Simulation summary

SrLa2Zn3Sn3 (P63/mcm) by r²SCAN → calculated band gap 0.00 eV
tetragonal PdNiRb2F6 (#123) by r²SCAN linear response, Monte Carlo → Néel temperature by linear response 559 K
CdZnTe2 (R3m) by rev-vdW-DF2 → volume 32.0 Å³/atom
tetragonal Mn6Ba5C2P6 (#139) by r²SCAN → net magnetic moment 0.00 μB/atom
Zn3Ga2Te2O12 (C2) by r²SCAN → density 5.79 g/cm³, energy above competing phases 46 meV/atom, cohesive energy 4.08 eV/atom
orthorhombic ThCuKSe3 (#63) by r²SCAN+rVV10 → density 5.84 g/cm³, energy above competing phases -44 meV/atom, cohesive energy 4.78 eV/atom
monoclinic MoLiP2O7 (#5) by r²SCAN → volume 11.2 Å³/atom; vs observed: MoLiP2O7 (P21): volume = 12.40 Å³/atom (diffraction)
monoclinic HfLuSbO6 (#3) by an optimally tuned hybrid (PBE-based, with a spin-orbit correction) → calculated excess of the least direct gap over the band gap, by the optimally tuned hybrid 0.00 eV
orthorhombic SnKAs (#62) by r²SCAN+rVV10 → net magnetic moment 0.00 μB/atom
orthorhombic AlNaGeO4 (#26) by r²SCAN → formation energy -2.41 eV/atom
La3Pt2Si6 (P-4m2) by r²SCAN → volume 20.2 Å³/atom
cubic CrAsTe (#198) by GGA-PBE → calculated least direct gap 1.01 eV
Gd2ZnGeO6 (P21/c) by r²SCAN → volume 11.3 Å³/atom
YbPt5P (P4/mmm) by r²SCAN → volume 16.1 Å³/atom
monoclinic BiTlO2 (#15) by HSE06+D3 → calculated least direct gap 2.74 eV, density 9.29 g/cm³, energy above competing phases 21 meV/atom
SrCo2As2 (I4/mmm) by r²SCAN → density 6.47 g/cm³, cohesive energy 4.01 eV/atom, states at Fermi level 0.55 per eV per atom
hexagonal AlTiHf (#194) by r²SCAN → formation energy -0.34 eV/atom
rhombohedral La3Te2I2 (#166) by vdW-DF3-opt2 → formation energy -1.53 eV/atom
MnNi2GaH (P4/mmm) by r²SCAN → net magnetic moment 0.00 μB/atom
orthorhombic InCa2 (#62) by r²SCAN → volume 32.1 Å³/atom; vs observed: volume = 32.53 Å³/atom (diffraction)
tetragonal NiCo4VHf2B2 (#127) by r²SCAN → density 10.42 g/cm³, cohesive energy 5.77 eV/atom, states at Fermi level 0.594 per eV per atom
tetragonal IrW4TaB2 (#140) by GGA-PBE → net magnetic moment 0.00 μB/atom
orthorhombic CrLi2Cs2Se4 (#72) by r²SCAN+rVV10 → net magnetic moment 0.22 μB/atom
triclinic Os3C4O4Br8 (#1) by r²SCAN+rVV10 (remark: the magnetic order is undecided) → largest atomic moment 1.14 μB, magnetisation 0.05 T, lead of parallel spins over the best other order -0.2 meV per magnetic atom